First-principles data

Calculations on ordered Sc2In0.5Al0.5 (P-6m2, #187) with LAK yield a DOS within ~0.2 eV of EF of 1.222 states/eV per atom.

With r2SCAN+D3(BJ)-ATM, we obtain for KLiB2O4 (I-4) an effective mass of electrons of 0.66 mₑ.

Calculations on Ba2LuO6P (Fm-3m, #225) ((001) biaxial strain, ε = -0.8%) with PBEsol (remark: without LO-TO splitting) yield a maximum zone-center phonon frequency (no LO-TO splitting) of 764 cm⁻¹.

With HISS, we obtain for Al5Co2 (C2/m, #12) a theoretical E_gap of 0.00 eV.

Calculations on CsF4PdRb (Pmmm, #47) with HSE06 yield a lowest optical-branch frequency at the BZ center (negative for an imaginary mode) of 51.77 cm⁻¹.

With PBEsol, we obtain for Au2AlBSe4 (I-4) (remark: without LO-TO splitting) a maximum zone-center phonon frequency (no LO-TO splitting) of 530 cm⁻¹.

With HSE06+D3(BJ), we obtain for SSnTe (P6_3mc, #186) (uniaxial strain ε = -1% along [1-100]) (remark: without LO-TO splitting) a maximum zone-center phonon frequency (no LO-TO splitting) of 302 cm⁻¹.

With PBEsol, we obtain for C4CuGaN4 (P-43m, #215) (uniaxial strain ε = -0.75% along [111]) an εs of 3.4.

Calculations on CuSr (R-3m, #166) (under uniaxial strain of -3% in the [0001] direction, other dimensions fixed) with PBEsol yield a lowest optical-branch frequency at the BZ center (negative for an imaginary mode) of 74.79 cm⁻¹.

Calculations on K2PdS3 (C2/m, #12) with BLYP (remark: doubtful: it includes the strain energy of another functional's geometry) yield an E_f of -0.70 eV per atom.

With r2SCAN+rVV10, we obtain for Zr2N2Te (P63/mmc) (+2% biaxial strain in the (0001) plane) a volume per atom of 17.0 Å³/atom.

With M06-SX, we obtain for ZrPbO4 (I41md) a theoretical E_gap of 3.00 eV.

With r2SCAN, we obtain for AlGa2InP4 (Amm2, #38) an E_f of -0.52 eV per atom.

With HSE06+D3(BJ), we obtain for BaS2O6 (R3) a theoretical direct band gap of 7.301 eV, a directional harmonic mean hole mass ⟨1/mh*⟩⁻¹ of 1.874 mₑ, a Hill shear modulus of 4.48 GPa, a VRH-averaged elastic modulus E of 11.56 GPa, an elastic constant C11 of 27.56 GPa and an elastic constant C12 of 21.27 GPa.

With r2SCAN, we obtain for CsKLi2ZrSe4 (P2) (-1% uniaxial strain along [100]) an E_strained − E_unstrained of 0.294 meV per atom and a σ (uniaxial, tension positive) of -0.302 GPa.

With PBEsol, we obtain for FeMnNi (Imm2, #44) (remark: doubtful; without LO-TO splitting) a maximum zone-center phonon frequency (no LO-TO splitting) of 284 cm⁻¹.

In the lab, AuBa (Pnma) shows a volume of 32.83 Å³/atom (diffraction). With LAK, we obtain for AuBa (R-3m, #166) a volume per atom of 44.1 Å³/atom.

With PBEsol+SOC, we obtain for CoMgMn3O8 (P6_3mc, #186) (remark: not the ground state; doubtful: the gap is so narrow that the bands may be inverted) a directional harmonic mean hole mass ⟨1/mh*⟩⁻¹ of 5.632 mₑ.

With r2SCAN+rVV10, we obtain for CMoSe2Ta (P3m1, #156) a DOS within ~0.2 eV of EF of 0.404 states/eV per atom.

With rigid-ion Morse (force field), we obtain for CaO6Zn5 (C222, #21) a lowest optical-branch frequency at the BZ center (negative for an imaginary mode) of 119.9 cm⁻¹.

Calculations on Ga2NSb (Cm, #8) with PBEsol (remark: without LO-TO splitting) yield a maximum zone-center phonon frequency (no LO-TO splitting) of 607 cm⁻¹.

Calculations on TiCu2 (Fd-3m) with SOGGA11 yield a volume per atom of 14.9 Å³/atom.

With MVS, we obtain for ClO2Rb (Cmcm, #63) a theoretical E_gap of 3.00 eV.

Calculations on Ni4PdZn5 (P4/mmm, #123) with LAK yield a DOS within ~0.2 eV of EF of 0.328 states/eV per atom.